MgHgF4 [Cmmm], under -0.8% of biaxial strain in the (100) plane ({110} on the underlying tetragonal axes) by GGA-PBE → lattice parameter a 7.213 Å, lattice constant b 7.246 Å, lattice constant c 3.274 Å
Ag₉Ga₂Sn intermetallic [P3̄, #147] by r²SCAN → lattice parameter a 5.869 Å, lattice constant c 7.082 Å
WMo₇N₈ (tungsten molybdenum nitride) [P6̄m2, #187], substitutional boron on the nitrogen site (site 4 of 4), 12.5% B substitution by GGA-PBEsol → lattice parameter a 2.846 Å, lattice constant c 22.79 Å, average distance from the dopant site to its 6 nearest neighbors 2.213 Å, per-atom volume change ΔV/V_0 1.536 %
SnSi₅C₃Ge₃ [Pm, #6], substitutional aluminum on the silicon site (site 3 of 5), 10% Al substitution by GGA-PBE → lattice parameter a 6.433 Å, lattice constant b 3.497 Å, lattice constant c 8.724 Å, average distance from the dopant site to its 2 nearest neighbors 2.032 Å, per-atom volume change ΔV/V_0 0.143 %
LaMnSi₂ (lanthanum manganese silicide) [Cmcm, #63], at a (010) biaxial strain of -1% by GGA-PBEsol → lattice parameter a 4.066 Å, lattice constant b 17.67 Å, lattice constant c 3.952 Å [expt.: LaMnSi2 (Cmcm): a = 4.191, b = 17.68, c = 4.073 Å (293 K, diffraction, on the paper's own axes)]
Ti3TlN [Pm-3m] by GGA-PBE → lattice parameter a 4.212 Å, calculated density 8.046 g/cm³, avg. NN distance r_NN 2.280 Å, average nearest-neighbor distance around Tl (CN = 12) 2.978 Å [expt.: a = 4.191 Å (powder)]
Hf₃TiN₄ (hafnium titanium nitride) [I4/mmm, #139] by GGA-PBE → lattice parameter a 4.485 Å, lattice constant c 8.973 Å
TiNbRu₄Al₂ intermetallic [R3̄m, #166], substitutional tin on the niobium site, 1 in every 4 substituted by r²SCAN → lattice parameter a 4.318 Å, lattice constant c 21.18 Å, average distance from the dopant site to its 8 nearest neighbors 2.651 Å, per-atom volume change ΔV/V_0 0.289 %
In4Te2SeS [P3m1] by PBE+D3(BJ) → lattice parameter a 4.140 Å, lattice constant c 16.74 Å
GaAlN2 [P3m1], Sn substituting for Ga (site 1 of 2), 12.5% Sn by DFT-LDA → lattice parameter a 3.148 Å, lattice constant c 10.26 Å, average distance from the dopant site to its 4 nearest neighbors 2.094 Å, per-atom volume change ΔV/V_0 2.961 %
Sc₁₆Al₁₅Au intermetallic [Fm3̄m, #225] by r²SCAN → lattice parameter a 13.50 Å
NbWTe₄ (niobium tungsten telluride), 2D form, +3% in-plane biaxial strain by GGA-PBE → lattice parameter a 3.713 Å, lattice constant b 6.434 Å, thickness d from the bottommost to the topmost atom 3.710 Å
In [Fm-3m] by r²SCAN → lattice parameter a 4.723 Å, calculated density 7.237 g/cm³, avg. NN distance r_NN 3.340 Å, average nearest-neighbor distance around In (CN = 12) 3.340 Å [expt.: In (distorted fcc, I4/mmm): density = 7.3 g/cm³]
ScGe₂SbSe₅ [P3m1, #156], substitutional gallium on the germanium site (site 2 of 2), 25% Ga substitution by rev-vdW-DF2 → lattice parameter a 3.942 Å, lattice constant c 16.01 Å, average distance from the dopant site to its 6 nearest neighbors 2.825 Å, per-atom volume change ΔV/V_0 -0.752 %
Sb2SeTe2, sheet by GGA-PBE → lattice parameter a 4.234 Å, thickness d from the bottommost to the topmost atom 7.280 Å
corundum-type In2O3 [R-3c] by GGA-PBEsol → lattice parameter a 5.518 Å, lattice constant c 14.55 Å, calculated density 7.210 g/cm³, avg. NN distance r_NN 2.133 Å, minimum interatomic distance 2.133 Å [expt.: a = 5.478, c = 14.51 Å (rhombohedral), density = 7.31 g/cm³ (corundum type, calculated from cell)]
delta-HfN by GGA-PBE → lattice parameter a 4.547 Å [expt.: a = 4.5 Å (NaCl type)]
InGaSSe [P3m1], As substituting for S (site 1 of 4), 25% As by PBE+D3(BJ) → lattice parameter a 3.790 Å, lattice constant c 32.66 Å, average distance from the dopant site to its 3 nearest neighbors 2.732 Å, per-atom volume change ΔV/V_0 0.040 %
TaVN₂ (tantalum vanadium nitride) [P6̄, #174] by GGA-PBE → lattice parameter a 5.094 Å, lattice constant c 5.687 Å, calculated density 10.13 g/cm³, avg. NN distance r_NN 1.997 Å, average nearest-neighbor distance around V (CN = 3) 1.989 Å
ilmenite-type ZnGeO₃ [R3̄, #148] by GGA-PBE → lattice parameter a 5.042 Å, lattice constant c 14.06 Å, calculated density 5.989 g/cm³, avg. NN distance r_NN 1.928 Å, average nearest-neighbor distance around Ge (CN = 6) 1.932 Å [expt.: a = 4.957, c = 13.86 Å (ilmenite type, high-pressure phase)]
8H-SiC [P6₃mc, #186], substitutional boron on the carbon site (site 1 of 4), 12.5% B substitution by GGA-PBE → lattice parameter a 3.103 Å, lattice constant c 20.66 Å, average distance from the dopant site to its 4 nearest neighbors 2.019 Å, per-atom volume change ΔV/V_0 2.530 %
SbSeI [Pnma, #62], substitutional bromine on the iodine site, 1 in every 8 substituted by PBE+D3(BJ) → lattice parameter a 8.598 Å, lattice constant b 4.096 Å, lattice constant c 10.38 Å, average distance from the dopant site to its 2 nearest neighbors 2.978 Å, per-atom volume change ΔV/V_0 -0.921 %
β-Ga₂O₃ [C2/m, #12], substitutional fluorine on the oxygen site (site 3 of 3), 1 in every 18 substituted by r²SCAN → lattice parameter a 12.32 Å, lattice constant b 3.066 Å, lattice constant c 5.869 Å, average distance from the dopant site to its 3 nearest neighbors 2.092 Å, per-atom volume change ΔV/V_0 2.468 %
Sc2InAlO6 [Cm] by GGA-PBEsol → lattice parameter a 12.87 Å, lattice constant b 3.208 Å, lattice constant c 6.164 Å, calculated density 4.405 g/cm³, avg. NN distance r_NN 1.916 Å, conventional unit cell angle β 103.9 °
HfWO₄ (hafnium tungsten oxide) [P1̄, #2], substitutional niobium on the tungsten site, 25% Nb substitution by GGA-PBE → lattice parameter a 5.045 Å, lattice constant b 5.134 Å, lattice constant c 5.354 Å, average distance from the dopant site to its 7 nearest neighbors 2.115 Å, per-atom volume change ΔV/V_0 0.499 %
AgGaTe2 [I-42d], Zn substituting for Ag, 1 in 8 by r²SCAN → lattice parameter a 6.350 Å, lattice constant c 12.20 Å, average distance from the dopant site to its 4 nearest neighbors 2.683 Å, per-atom volume change ΔV/V_0 0.297 %
In3GaSe4 [I-42m] by r²SCAN → lattice parameter a 8.131 Å, lattice constant c 6.591 Å, calculated density 5.564 g/cm³, avg. NN distance r_NN 2.676 Å, average nearest-neighbor distance around In (CN = 4) 3.099 Å
LaNbN₂Cl₂ [R3m, #160] by PBE+D3(BJ) → lattice parameter a 3.769 Å, lattice constant c 27.56 Å, calculated density 4.859 g/cm³, avg. NN distance r_NN 2.320 Å, average interlayer spacing 9.186 Å
WSSe [P6̄m2, #187], substitutional nitrogen on the selenium site, 1 in every 8 substituted by PBE+D3(BJ) → lattice parameter a 3.196 Å, lattice constant c 12.46 Å, average distance from the dopant site to its 3 nearest neighbors 1.995 Å, per-atom volume change ΔV/V_0 -1.186 %
AlP (aluminum phosphide) [I4̄m2, #119], at a (001) biaxial strain of -0.8% by GGA-PBE → lattice parameter a 3.866 Å, lattice constant c 5.556 Å
CoCuGa₃ intermetallic [P3m1, #156], substitutional zinc on the cobalt site, 1 in every 6 substituted by GGA-PBE → lattice parameter a 4.158 Å, lattice constant c 4.974 Å, average distance from the dopant site to its 11 nearest neighbors 2.657 Å, per-atom volume change ΔV/V_0 2.133 %
TiNbO₄ (titanium niobium oxide) [I4̄m2, #119], substitutional hafnium on the titanium site, 1 in every 5 substituted by GGA-PBEsol → lattice parameter a 3.916 Å, lattice constant c 9.713 Å, average distance from the dopant site to its 6 nearest neighbors 2.070 Å, per-atom volume change ΔV/V_0 2.359 %